First-principles data

compound & space group & method & atomic volume [Å^3/atom] & observed \\
\hline
Ti5Ga3O & P63/mcm & r2SCAN meta-GGA & 14 & - \\
AsGaInP & R3m & r2SCAN+rVV10 & 24 & - \\
MoO₆Sc₂ & P4₂/mnm & r2SCAN meta-GGA & 12 & - \\
Ba₁₆Hf₇O₃₂Ru & P4/mmm & DFT (PBEsol) & 16 & - \\
AsCdInS & R3m & r2SCAN meta-GGA & 27 & - \\
Y5Zr3N8 & R-3m & DFT-LDA & 13 & - \\
Ga₃Hf₂Sc & Imm2 & r2SCAN meta-GGA & 19 & - \\
CuSiY & P6₃/mmc & DFT (PBEsol) & 18 & volume = 18.49 Å³/atom (diffraction) \\